DFT results

Task: estimate the HSEsol result for ordered Sc0.5Ga0.5N in P4/mmm.
Answer: theoretical Eg^dir 1.133 eV

As measured, MgTiO3 (R-3) has a formation enthalpy of -1570 kJ/mol (298 K, Kubaschewski's thermochemical tables).
Task: estimate the MACE-MPA-0 (machine-learned potential) result for orthorhombic perovskite magnesium metatitanate.
Answer: formation energy -3.03 eV per atom

Task: estimate the PBE result for ordered Mg0.5Zn0.5O in R3m (at 3 GPa).
Answer: relative volume change -2.310 %

In experiments on InAs (P63mc), the highest zone-centre phonon is 217.2 cm⁻¹ (nanostructure, 78 K, Raman scattering).
Task: estimate the PBEsol result for wurtzite indium(III) arsenide in P6_3mc (+0.5% biaxial strain in the (11-20) plane) (remark: without LO-TO splitting).
Answer: highest-frequency Γ mode without LO–TO splitting 209 1/cm

Q: What does PBEsol give for Fe3Co3Pt2 in Pmmm (+1.5% uniaxial strain along [100]) (remark: doubtful)?
A: The avg. transverse strain εT is -0.598 %.

Task: estimate the PBEsol result for a 2D sheet of HfSSe.
Answer: E_vac − E_CBM 5.06 eV

Experimentally, In0.25Ga0.75N (alloy, P63mc) has a band gap of 2.55 eV (film, 105 nm, 295 K, optical transmission).
Q: What does HSE06@PBE give for ordered In0.25Ga0.75N in Cm?
A: The theoretical energy band gap is 2.17 eV.

Q: What does PBEsol give for Zr2NbN3 in P-3m1 (+1% biaxial strain in the (0001) plane)?
A: The theoretical energy band gap is 0.00 eV.

Task: estimate the PBEsol result for Cu2SeSO8 in Amm2 (-3% biaxial strain in the (001) plane).
Answer: net magnetic moment μ 0.17 Bohr magnetons per atom

Task: estimate the PBE result for IrCo5 in Amm2 (+1% biaxial strain in the (100) plane).
Answer: cell volume per atom 11.7 Å3/atom

Measurements on ZrSiO4 (I41/amd) find a volume of 10.90 Å³/atom (diffraction).
Task: estimate the SevenNet-0 (machine-learned potential) result for zirconium orthosilicate in Cmmm.
Answer: cell volume per atom 10.5 Å3/atom

Task: estimate the PET-OMat-S+D3(BJ) (machine-learned potential) result for BaSrZr2O6 in P4/mmm (+2.4% biaxial strain in the (001) plane).
Answer: cell volume per atom 15.2 Å3/atom